DFT results

scheelite-type scandium vanadate, Ni-on-Sc substitution (Ni_Sc), 1 in 10 | PBEsol | net spin moment of the cell: 1 μB | largest spin moment on one atom: 0.728 μB
Zn5Se3Te2 [R3m] | LDA | calculated widest gap near the Fermi level: 0.296 eV | calculated gap between filled and empty levels: 0.296 eV
TaPtTe5 [P21/m], neutral Ta interstitial, 28-atom cell | LDA | density of states within about 0.4 eV of the Fermi level: 0.356 states/eV per atom
natrochalcite-type NaH3Co2Mo2O10 | PBEsol+DMFT | largest lasting moment of a d shell in the paramagnet: 2.840 μB | largest instantaneous moment of a d shell: 2.871 μB
orthorhombic ordered SnS0.5Te0.5 [Pmc21] | HSE06 | calculated smallest direct gap: 0.989 eV
rhombohedral W2TiSi2C5 [R3m], neutral antisite W on the Si sublattice (WSi) (site 1 of 2), 40-atom cell, from the pure elements | r2SCAN+D3(BJ)-ATM | formation energy: 1.66 eV
tetragonal WRh(110) slab [P4/mmm], 11.6 Å film | r2SCAN+rVV10 (remark: doubtful: it includes the strain energy of another functional's geometry) | surface energy: 3.66 J/m2
CsTlZn2Sb2 [P-3m1], (11-20) surface, 6.8 Å film | PET-OMat-S (machine-learned potential) | surface energy: 0.25 J/m2
orthorhombic MgLa2Zn4In3 [C222], Hg-on-In substitution (HgIn) (4-fold site), 1 in 9 | SG4 | density of states within about 0.4 eV of the Fermi level: 0.437 states/eV per atom
cubic V2MoMn(110) slab [F-43m], 10.4 Å film | N12 (remark: doubtful: it includes the strain energy of another functional's geometry) | surface energy: 3.11 J/m2
Ta2V [P4/mmm] | HSE06 | calculated band gap: 0.00 eV
tetragonal MgY2Ni [P4/mmm], neutral Mg self-interstitial (Mg_i), 32-atom cell | PBEsol | density of states within about 0.4 eV of the Fermi level: 0.756 states/eV per atom
tetragonal MgAg5Zn [P4/mmm], neutral antisite Ag on the Mg sublattice (AgMg), 28-atom cell, from the pure elements | N12 | formation energy: 0.44 eV
rhombohedral Cs3InF4 [R3m] | PBEsol | elastic constant C44: 9.75 GPa | Poisson's ratio (Hill average): 0.317 | longitudinal speed of sound in a polycrystal: 2.630 km/s | transverse speed of sound in a polycrystal: 1.362 km/s | elastic Debye temperature: 153.8 K
tetragonal NbRhAl2(110) slab [P4/mmm], 10.4 Å film | OFR2 | work function: 4.38 eV
fluorite-type PtSn2, Mg-on-Sn substitution (MgSn), 1 in 16 | BEEF-vdW | density of states within about 0.4 eV of the Fermi level: 0.362 states/eV per atom
Co4NiCu2 [R3m] | PBEsol (remark: without LO-TO splitting) | highest zone-center phonon: 302 cm-1
monoclinic VSn2TaSe8 [P2/m] | r2SCAN | magnetic moment: 0.10 μB/atom
trigonal TlCrOsO6(11-20) slab [P312], 10.2 Å film | HSE06 | largest spin moment on one atom: 2.003 μB
D022 titanium trialuminide, Mn-on-Ti substitution (MnTi), 1 in 9 | MS1 (remark: doubtful) | net spin moment of the cell: 2.613 μB
cubic plutonium monoantimonide [Fm-3m] | PBEsol+SOC | magnetic moment: 2.33 μB/atom [observed: saturation moment per atom = 0.34 μB (single crystal, 5 K, SQUID magnetization)]
Li2TlAsS4 [I-42m] | MS-PBEl | volume: 23.6 Å³/atom
cubic Cr23C6 [Fm-3m], Ge-on-Cr substitution (GeCr) (12-fold site), 1 in 23 | PBEsol | substitution energy: -0.85 eV
trigonal BeZn2Te3(11-20) slab [P3m1], 6.3 Å film | HSE06 | surface energy: 0.30 J/m2